Calculations on the (100) surface of α-CsHF2 [I4/mcm] (9.2 Å film) with HSE06@PBE yield a theoretical VBM–CBM gap of 8.34 eV. Calculations on CrNbO4 [I-4m2] with AM05 yield a theoretical VBM–CBM gap of 0.00 eV. As measured, CrNbO4 (alloy, P42/mnm) has a band gap of 2.39 eV (UV-vis diffuse reflectance). With r2SCAN, we obtain for the (11-20) face of wurtzite magnesium telluride (thickness t = 16.0 Å) a theoretical VBM–CBM gap of 3.28 eV. As measured, bulk MgTe (β, wurtzite, P63mc) has a band gap of 3.49 eV (direct). Calculations on lithium aluminum disulfide (LiAlS2) [P3m1] with HSE06@PBE yield a theoretical VBM–CBM gap of 2.63 eV. With PBEsol, we obtain for titanium monosulphide (TiS) [P-6m2] a theoretical VBM–CBM gap of 0.00 eV. Calculations on the (001) face of baddeleyite-type TaNO (thickness t = 7.7 Å) with PBE0@PBE yield a theoretical VBM–CBM gap of 3.86 eV. Measurements on bulk TaNO (P21/c) find a band gap of 2.5 eV (approximate value). Calculations on the (010) face of beta-sodium aluminum dioxide (thickness t = 10.6 Å) with AM05 yield a theoretical VBM–CBM gap of 3.08 eV. With HSE06@PBE, we obtain for Li4C2SO5 [C2] a theoretical VBM–CBM gap of 5.25 eV. With PBE+D3(BJ), we obtain for ZrBr4 [P2/c] a theoretical VBM–CBM gap of 2.75 eV. With PBEsol, we obtain for the (110) face of VNiP [F-43m] (thickness t = 7.6 Å) a theoretical VBM–CBM gap of 0.00 eV. With PBE, we obtain for the (100) face of Ga3Al2PSb4 [Imm2] (thickness t = 8.5 Å) a theoretical VBM–CBM gap of 0.40 eV. Calculations on dithallium oxide (Tl2O) [R-3m] with HSE06 yield a theoretical VBM–CBM gap of 1.01 eV. Calculations on AlBP2 [P-4m2] with GW (G0W0@PBE) yield a theoretical VBM–CBM gap of 1.31 eV. With LDA, we obtain for the (001) face of face-centered cubic lanthanum metal (thickness t = 15.4 Å) a theoretical VBM–CBM gap of 0.00 eV. As measured, bulk La (fcc, Fm-3m) has a band gap of 0 eV (a metal, no gap). With HSE06, we obtain for the (010) face of indium(II) telluride (InTe) [C2/m] (thickness t = 4.4 Å) a theoretical VBM–CBM gap of 1.30 eV. Experiment gives bulk InTe (tetragonal TlSe-type, I4/mcm) a band gap of 0.4 eV (77 K, scanning tunnelling spectroscopy). Calculations on CdMgMo2O8 [P2] with HSE06 yield a theoretical VBM–CBM gap of 3.76 eV.